HfNb2WO10 (P4) (at 10 GPa) was studied in HSE06, where its lattice parameter a equals 6.633 Å, its unit cell dimension c equals 3.898 Å, its density equals 6.856 g/cm³, its mean nearest-neighbour (NN) spacing equals 1.825 Å and its avg. NN distance at the Nb site (4 neighbors) equals 1.833 Å.

Within HSE06, In2Al3BN6 (R3) is found to have a computed VBM–CBM gap of 2.75 eV.

CoIrPt4 (Cmmm) was studied in MACE-MPA-0 (machine-learned potential), where its softest optical mode frequency at q = 0 (negative if unstable) equals 94.08 cm⁻¹.

Within GGA-PBEsol, Cr3Sn (Pm-3n) is found to have a bulk modulus of 217 GPa.

IrGa2 (C2/m) was studied in MACE-MPA-0 (machine-learned potential), where its softest optical mode frequency at q = 0 (negative if unstable) equals 76.71 cm⁻¹.

MgZn$_{4}$S$_{3}$Se$_{2}$ (Imm2, No. 44) was studied in r²SCAN, where its directional harmonic mean hole mass ⟨1/m$_{h}$*⟩⁻¹ equals 0.424 m_e.

Within HSE06, Be$_{2}$Si$_{2}$NAs$_{3}$ (C2, No. 5) is found to have an avg. NN distance at the N site (4 neighbors) of 1.796 Å.

Within WC, CsCl-type scandium antimonide is found to have an electronic density of states near the Fermi level (within about 0.2 eV) of 1.316 states/eV per atom and an average Fermi velocity of 3.061 10⁵ m/s.

Within MACE-MPA-0 (machine-learned potential), BaMnBi$_{2}$O$_{8}$ (C2/m, No. 12) is found to have an atomic volume of 17.1 Å3/atom.

NbMo2SiC4 (P3m1) (P3m1 order with 20% unlike pairs) was studied in GGA-PBEsol, where its computed VBM–CBM gap equals 0.00 eV.

SnReS$_{3}$Se (C2/m, No. 12) was studied in r²SCAN+D3(BJ), where its atomic volume equals 20.9 Å3/atom.

Within MS-B86bl, TiV$_{2}$C$_{2}$ (Immm, No. 71) is found to have a computed VBM–CBM gap of 0.00 eV.

Sc$_{2}$Sb$_{4}$O$_{8}$BrCl (I4/mmm, No. 139) was studied in SevenNet-l3i5 (machine-learned potential), where its softest optical mode frequency at q = 0 (negative if unstable) equals -82.59 cm⁻¹.

Within optB88-vdW, Zn3CdIr4Rh4Al4 (P-43m) (on the lattice of Mg3CdIr4Rh4Al4) (remark: doubtful) is found to have an electronic density of states near the Fermi level (within about 0.4 eV) of 0.349 states/eV per atom.

Within r²SCAN, ZrNi$_{2}$Si$_{2}$ (I4/mmm, No. 139) (under biaxial strain of +2% in the (100) plane) is found to have an atomic volume of 13.9 Å3/atom. Measurements on unstrained ZrNi2Si2 (I4/mmm) find a volume of 13.61 Å³/atom (diffraction).

In$_{4}$NAs$_{2}$Sb (R3m, No. 160) (-3% axial strain in the [0001] direction) was studied in HSE06, where its computed VBM–CBM gap equals 0.00 eV.

Within rMGGAC, HfCuSiAs (P4/nmm, No. 129) (sheared by +1.5% between the [001] and [100] axes) is found to have a computed VBM–CBM gap of 0.00 eV.

Within GGA-PBEsol, LaNiO6Br (P312) (spins 120° spiral) is found to have a max. atomic spin moment m$_{s}$ of 1.552 Bohr magnetons and a magnetic energy difference E − E(FM start) of -29.45 meV per Ni atom.

Within GFN1-xTB (tight binding), In$_{4}$AlP$_{4}$As (R3m, No. 160) (under biaxial strain of +2% in the (11-20) plane) is found to have a strain energy per atom of 6.807 meV/atom and a ⟨σ$_{∥}$⟩ (tension positive) of 2.136 GPa.

Fe$_{5}$Ni$_{6}$Al (Immm, No. 71) (+0.75% axial strain in the [001] direction) was studied in EAM (force field), where its atomic volume equals 11.7 Å3/atom.

Within HSE06+D3(BJ), C$_{4}$H$_{6}$P$_{10}$ (P2$_{1}$/c, No. 14) is found to have a computed minimum direct band gap of 0.718 eV.

Cd$_{4}$MnPd$_{5}$ (P4/mmm, No. 123) (spin polarization neglected) was studied in r²SCAN, where its computed VBM–CBM gap equals 0.00 eV.

V$_{4}$O$_{9}$ (Pnma, No. 62) (+1.5% axial strain in the [010] direction) was studied in TM, where its DOS spin polarization near E$_{F}$ equals 80.49 % and its max. atomic spin moment m$_{s}$ equals 1.109 Bohr magnetons.

LaAsSb (P4/nmm) was studied in SevenNet-0 (machine-learned potential), where its C$_{11}$ equals 62.56 GPa, its C$_{12}$ equals 136.3 GPa, its C$_{13}$ equals 33.69 GPa, its C$_{33}$ equals 73.60 GPa and its C$_{44}$ equals -27.98 GPa.

Within r²SCAN, Mn$_{2}$MoN (R-3m, No. 166) (remark: not the ground state) is found to have a computed VBM–CBM gap of 0.00 eV.

Within SevenNet-0 (machine-learned potential), BaSb$_{2}$O$_{6}$ (barium antimonate) (C2/c, No. 15) is found to have a modulus of rigidity (Hill average) of 26.93 GPa, a modulus of elasticity (Hill average) of 73.90 GPa, a Voigt-Reuss-Hill Poisson ratio ν$_{VRH}$ of 0.372, a speed of sound (longitudinal, polycrystalline) of 4.907 km s⁻¹, a speed of sound (shear waves, polycrystal) of 2.216 km s⁻¹ and a Debye temperature derived from elastic moduli of 295.0 K.

TiPt$_{8}$ (I4/mmm, No. 139) (-3% axial strain in the [110] direction) was studied in r²SCAN, where its avg. transverse strain ε$_{T}$ equals 1.235 %.

Within MN12-L, Ta3Pd (Cmmm) (at 4 GPa) is found to have an electronic density of states near the Fermi level (within about 0.2 eV) of 0.901 states/eV per atom and an average Fermi velocity of 4.211 10⁵ m/s.

TiTaFe$_{4}$ (P3m1, No. 156) was studied in GGA-PBE, where its formation energy equals -0.25 eV atom⁻¹.

Ru$_{3}$Ni$_{2}$Cu (P3m1, No. 156) was studied in LDA (remark: doubtful: it includes the strain energy of another functional's geometry), where its formation energy equals 0.16 eV atom⁻¹.

Within LDA, PbB$_{2}$O$_{4}$ (lead metaborate) (Cccm, No. 66) (remark: doubtful) is found to have a m$_{e}$* of 1.02 m_e.

Within LAK, CsCrTeO$_{6}$ (P312, No. 149) (P = 5 GPa) is found to have a magnetization M of 0.11 μ_B/atom.